With DFT (r2SCAN), we obtain for orthorhombic SnSiO₄ (Cmmm, #65) a length of lattice vector a of 6.255 angstrom, a lattice parameter b of 6.427 angstrom, a unit-cell edge length c of 2.950 angstrom, a D_calc of 5.903 g/cm3, an average nearest-neighbor distance of 1.834 angstrom and an average distance from Sn to its 6 nearest neighbors of 2.035 angstrom.
Calculations on trigonal Cu₂SSe (P3m1, #156) with DFT-PBEsol yield a length of lattice vector a of 3.792 angstrom, a unit-cell edge length c of 16.87 angstrom, a D_calc of 5.647 g/cm3, an average nearest-neighbor distance of 2.281 angstrom and an average distance from S to its 4 nearest neighbors of 2.251 angstrom.
With PBE+D3(BJ), we obtain for trigonal Ga₄TeSeS₂ (P3m1, #156) a length of lattice vector a of 3.768 angstrom, a unit-cell edge length c of 15.71 angstrom, a D_calc of 4.724 g/cm3, an average nearest-neighbor distance of 2.444 angstrom and an average distance from Ga to its 4 nearest neighbors of 2.461 angstrom.
With DFT-PBE, we obtain for γ-titanium aluminide (P4/mmm, #123) a length of lattice vector a of 2.820 angstrom, a unit-cell edge length c of 4.076 angstrom, a D_calc of 3.834 g/cm3, an average nearest-neighbor distance of 2.820 angstrom and a minimum interatomic distance of 2.820 angstrom. In the lab, TiAl (tetragonal P4/mmm) shows a = 2.831, c = 4.067 Å (phase in multiphase Ta-doped Ti-Al alloy, XRD Rietveld refinement). In the lab, TiAl (γ, P4/mmm) shows a density of 3.83 g/cm³.
Calculations on tetragonal MnFeNi (I4mm, #107) with DFT-PBE yield a length of lattice vector a of 2.501 angstrom and a unit-cell edge length c of 10.77 angstrom.
Calculations on rhombohedral Zn₂PBr (R3m, #160) with PBE+D3(BJ) yield a length of lattice vector a of 3.983 angstrom, a unit-cell edge length c of 20.31 angstrom, a D_calc of 4.313 g/cm3, an average nearest-neighbor distance of 2.361 angstrom and an avg. interlayer spacing of 6.770 angstrom.
With DFT-PBEsol, we obtain for rhombohedral SnSi₇ (R3, #146) a length of lattice vector a of 9.660 angstrom and a unit-cell edge length c of 5.699 angstrom.
Calculations on Zr_{Ti} in orthorhombic TiSnO₄ (Cmmm, #65) (1 in every 4 substituted) with DFT-PBEsol yield a length of lattice vector a of 6.703 angstrom, a lattice parameter b of 6.689 angstrom, a unit-cell edge length c of 3.103 angstrom, an average of the 6 shortest interatomic distances from the doping site of 2.078 angstrom and a relative variation of the volume per atom of 2.767 %.
Calculations on orthorhombic HfIn (Pnma, #62) with DFT-PBEsol yield a length of lattice vector a of 7.536 angstrom, a lattice parameter b of 4.086 angstrom, a unit-cell edge length c of 5.687 angstrom, a D_calc of 11.13 g/cm3, an average nearest-neighbor distance of 2.826 angstrom and a minimum interatomic distance of 2.793 angstrom.
With rev-vdW-DF2, we obtain for hexagonal WMo₃S₂Te₆ (P6̄m2, #187) a length of lattice vector a of 3.439 angstrom and a unit-cell edge length c of 27.29 angstrom.
With DFT (r2SCAN), we obtain for matlockite-type CaFCl a length of lattice vector a of 3.878 angstrom and a unit-cell edge length c of 6.845 angstrom. As measured, CaFCl (P4/nmm) has a = 3.89, c = 6.81 Å (X-ray diffraction).
With DFT-PBEsol, we obtain for tetragonal TaZrN (P4/nmm, #129) a length of lattice vector a of 3.079 angstrom, a unit-cell edge length c of 9.158 angstrom, a D_calc of 10.95 g/cm3, an average nearest-neighbor distance of 2.203 angstrom and a minimum interatomic distance of 2.182 angstrom.